When LiAg2Ga3O6 [C2/m, No. 12] is calculated with HSE06, the calculated minimum direct energy gap is 2.581 eV.

We ran GW (G0W0 from r²SCAN) on GaAl2N3 [Immm, No. 71] (under biaxial strain of +1.5% in the (010) plane, other dimensions fixed) and found that its calculated minimum direct energy gap is 4.139 eV. Experiment gives GaAl2N3 (alloy, P63mc) a band gap of 4.87 eV (film, optical transmittance and reflectance).